Zn₂CdO₃ in P3m1 was studied in PET-OMat-S+D3(BJ) (machine-learned potential), where its average lattice thermal conductivity at 300 K equals 9.921 W m⁻¹ K⁻¹, its basal-plane (⊥ c) lattice thermal conductivity at T = 300 K equals 12.36 W m⁻¹ K⁻¹, its κ_L along the c axis at 300 K equals 5.043 W m⁻¹ K⁻¹ and its mean phonon thermal conductivity κ_ph at 300 K, excluding phonon-isotope scattering equals 10.45 W m⁻¹ K⁻¹.
InAu₂Cu in P4/mmm was studied in DFT (PBEsol), where its intrinsic resistivity at 300 K equals 10.3 μΩ cm.
Within RS-DDH, RbI₂ in C2/m (using the CsI₂ cell parameters) is found to have a calculated lowest direct band-gap energy E_dir of 3.492 eV.
Within HSE06@PBE, potassium tetrachloroplatinate (K₂PtCl₄) in P4/mmm is found to have a calculated lowest direct band-gap energy E_dir of 3.344 eV.
Within PBEsol+D3(BJ), CuCaO₂ in P4/mmm is found to have a density of states within about 0.2 eV of the Fermi energy of 0.177 states/eV per atom and a ⟨v_F⟩ of 6.677 10⁵ m/s.
Within Stillinger-Weber (force field), Zn₂Hg₃CdTe₆ in P3m1 is found to have a wavenumber of the lowest-lying optical phonon at the Brillouin zone centre (negative if imaginary) of 19.16 cm^-1.
Ir₇Mn in Fm3̄m was studied in MS0 (remark: not the ground state), where its calculated bandgap energy equals 0.00 eV.
Within DFT (PBEsol), half-Heusler PtMgSb is found to have an intrinsic resistivity at 300 K of 11.9 μΩ cm.
Within HSE06 hybrid DFT, tin monosulfide (SnS) in Cmc2₁ is found to have a calculated lowest direct band-gap energy E_dir of 1.288 eV. As measured, SnS (orthorhombic layered, Pnma) has a smallest direct gap of 1.33 eV (single crystal, 300 K, spectroscopic ellipsometry).
Within PET-MAD-S 1.6 (machine-learned potential), Zn₃PbSe₂Te₂ in Amm2 is found to have a wavenumber of the lowest-lying optical phonon at the Brillouin zone centre (negative if imaginary) of 33.28 cm^-1.
GaAlNP in P3m1 (at 3 GPa) was studied in LAK, where its cell volume per atom equals 15.5 Å3/atom.
Within r2SCAN+rVV10, L12 Ni₃Pt in Pm3̄m (+0.5% isotropic strain within the (001) plane) is found to have a density of states within about 0.2 eV of the Fermi energy of 1.219 states/eV per atom, a ⟨v_F⟩ of 3.007 10⁵ m/s, a spin polarization near E_F of -74.54 %, a largest atomic spin magnetic moment of 0.879 Bohr magnetons, an energy relative to the unstrained structure of 0.605 meV atom⁻¹ and an average in-plane stress (tensile positive) of 1.545 GPa.
Within r2SCAN meta-GGA, CoTiSi in P4/nmm is found to have a wavenumber of the lowest-lying optical phonon at the Brillouin zone centre (negative if imaginary) of 172.2 cm^-1.
Pd₂Rb₃CsH₈ in P4̄ was studied in DFT (PBEsol), where its Hill-averaged shear modulus G_H equals 5.99 GPa, its polycrystalline Young's modulus (Hill) equals 15.71 GPa, its Γ-point frequency of the computational cell's topmost phonon branch equals 1871 cm^-1, its ΔE_mix vs. P42/mnm Cs₂PdH₄ and P42/mnm Rb₂PdH₄ equals 2.282 meV atom⁻¹, its ν (Hill average) equals 0.310 and its polycrystalline P-wave velocity equals 2.527 km/s.
Ti₃Si₄C₇ in R3m (+2% isotropic strain within the (101̄0) plane) was studied in DD-r2SCANH, where its calculated bandgap energy equals 1.23 eV.
Within PET-MAD-S 1.6 (machine-learned potential), Ga₂MgSiN₄ in I4̄2m (-3% isotropic strain within the (001) plane) is found to have an average lattice thermal conductivity at 300 K of 103.1 W m⁻¹ K⁻¹, a basal-plane (⊥ c) lattice thermal conductivity at T = 300 K of 105.4 W m⁻¹ K⁻¹, a κ_L along the c axis at 300 K of 98.34 W m⁻¹ K⁻¹ and a mean phonon thermal conductivity κ_ph at 300 K, excluding phonon-isotope scattering of 111.7 W m⁻¹ K⁻¹.